Simulation summary

InGa2SbAs2 (P3m1), (11-20) surface, 6.3 Å film by LDA -> average nearest-neighbor distance 2.493 Å, geometric slab thickness excluding atomic radii 4.838 Å, shortest interatomic contact 2.405 Å
trigonal Al2AsSb (#156) by PBEsol -> mean atomic volume 26.0 Å3/atom
r-boron nitride (#160), 2D form, 5 layers thick by HSE06@PBE -> calculated minimum direct band gap 5.527 eV; vs experimental value: BN (hexagonal layered, P63/mmc): smallest direct gap 6.36 eV (film, 300 K, photocurrent excitation spectroscopy)
trigonal Zn4SO3 (#156) by PBEsol (remark: doubtful: the cell and its end members may not have kept one structure) -> E_mix (ref. ZnO and ZnS, both P63mc) 96.42 meV atom⁻¹
orthorhombic HfZr3O8 (#38), point defect La_Zr (site 2 of 2), 1 out of 6 by PBEsol -> cell length a 3.656 Å, unit-cell parameter b 7.263 Å, lattice constant c 10.46 Å, average of the 4 shortest interatomic distances from the doping site 2.392 Å, change in average atomic volume 4.995 %
trigonal Zn5CdS6 (#157) by Stillinger-Weber (force field) -> E_mix (ref. CdS and ZnS, both P63mc) 7.179 meV atom⁻¹
monoclinic SnSi3 (100) surface (#10), 22.8 Å layer with hydrogen surface passivation by r2SCAN -> CBM depth below vacuum 3.94 eV
tetragonal WRuN (#129) by PET-OMat-S (machine-learned potential) -> lowest zone-center optical phonon frequency (negative if imaginary) 88.31 cm⁻¹
Cd3SSeTe (Cm) by PBE -> average electron effective mass 0.06 m₀
tetragonal Na3Cl2Br (110) surface (#139), film thickness 11.4 Å by r2SCAN+D3(BJ) -> valence band maximum below the vacuum level 6.84 eV
orthorhombic TiW (010) surface (#65), film thickness 11.4 Å by optB88-vdW -> density of states within about 0.2 eV of the Fermi energy 1.445 states/eV per atom
Co2PtNi (Pmmm) by TPSS (remark: doubtful: it includes the strain energy of another functional's geometry) -> E_f -0.03 eV atom⁻¹
tetragonal HfW2CrN2 (110) surface (#99), film thickness 6.4 Å by LDA (remark: doubtful) -> surface energy σ 2.52 J m⁻²
wurtzite cadmium telluride (11-20) surface, film thickness 4.7 Å by PBE -> calculated bandgap 2.21 eV; vs experimental value: CdTe (P63mc): band gap 1.47 eV (film, UV-Vis absorption)
cubic Fe (iron) (#225), (111) facet, film thickness 13.8 Å by PW91 (remark: doubtful) -> calculated bandgap 0.00 eV; vs experimental value: bulk Fe (Im-3m): band gap 0 eV (a metal, no gap)
NbN (niobium nitride), (10-10)-oriented film, approximately 8 Å thick by rev-vdW-DF2 -> density of states within about 0.2 eV of the Fermi energy 0.475 states/eV per atom
hcp ruthenium (11-20) surface, film thickness 8.2 Å by PBE -> density of states within about 0.2 eV of the Fermi energy 1.482 states/eV per atom
orthorhombic Ga2AlAs3 (#44) by optB88-vdW (remark: doubtful: it includes the strain energy of another functional's geometry) -> E_f -0.44 eV atom⁻¹
tetragonal InTe (indium monotelluride) (#140), point defect Se_Te, 6.25% Se-doped, under +1% (001) epitaxial strain by PBEsol -> cell length a 8.416 Å, lattice constant c 6.969 Å, average of the 2 shortest interatomic distances from the doping site 2.635 Å, change in average atomic volume -0.634 %
In2O3, (0001) film, about 10 Å thick by PBEsol -> valence band maximum below the vacuum level 6.60 eV
CaBr2 (calcium bromide), neutral point defect Vac_Br in a sheet, 36-atom supercell by PBE (remark: doubtful) -> CBM depth below vacuum 3.09 eV
rhombohedral Al2NP (#166) by PBEsol -> E_f -0.53 eV atom⁻¹
ferroelectric lithium niobate by PET-OMat-S (machine-learned potential) -> polycrystalline shear modulus in the Voigt-Reuss-Hill approximation 53.75 GPa, E_Hill 137.7 GPa, stiffness matrix element C11 181.7 GPa, stiffness matrix element C12 58.33 GPa, stiffness matrix element C13 64.76 GPa, stiffness matrix element C33 206.9 GPa; vs experimental value: shear modulus 66.2 GPa (trigonal, single crystal, 293 K, Hill average of single-crystal constants, adiabatic, resonance), Young's modulus 170 GPa, C11 203 GPa (single crystal, constant field), C12 53 GPa (single crystal, constant field), C13 75 GPa (trigonal, single crystal, 293 K, ultrasonic), C33 234.18 GPa (single crystal, constant field)
orthorhombic HfZrTi2N4 (#47), neutral point defect Hf_Zr, 32-atom supercell by r2SCAN -> density of states within about 0.4 eV of the Fermi energy 0.401 states/eV per atom